{"formula": "CaZn3O4", "sg": "#160", "xc": "DFT-PBEsol", "orientationally averaged effective hole mass (harmonic average) [m₀]": 0.995}
{"formula": "epsilon-NbN", "sg": "P63/mmc", "case": "started as P63/mmc (form 1)", "xc": "SevenNet-l3i5 (machine-learned potential)", "volume per atom [Å³/atom]": 11, "expt.": "NbN (Fm-3m): volume = 10.57 Å³/atom (diffraction)"}
{"formula": "Hf3SnO8", "sg": "#215", "xc": "DFT (LDA)", "remark": "doubtful", "orientationally averaged effective hole mass (harmonic average) [m₀]": 1.596}
{"formula": "Hf3S2Te3Se", "case": "sheet", "xc": "DFT-PBEsol", "E_vac − E_F [eV]": 4.9}
{"formula": "Pb2ZrSnO6", "sg": "#87", "case": "at 8 GPa", "xc": "DFT-PBEsol", "CBM effective mass [m₀]": 0.30}
{"formula": "Nb2AlC MAX phase", "sg": "#194", "xc": "DFT-r2SCAN", "E_form [eV atom⁻¹]": -0.6}
{"formula": "GaInO3", "sg": "#155", "case": "+1.5% uniaxial strain along [0001]", "xc": "DFT-PBEsol", "volume per atom [Å³/atom]": 11, "expt.": "unstrained GaInO3 (P63/mmc): volume = 11.42 Å³/atom (diffraction)"}
{"formula": "NaInS2", "sg": "#166", "xc": "DFT-PBEsol", "lowest optical phonon frequency at Γ (imaginary shown as negative) [cm-1]": 121.8, "relative permittivity ε_r (electronic contribution, averaged over directions)": 6.010, "n_avg (long-wavelength limit, mean over directions)": 2.451, "extraordinary minus ordinary refractive index": -0.361}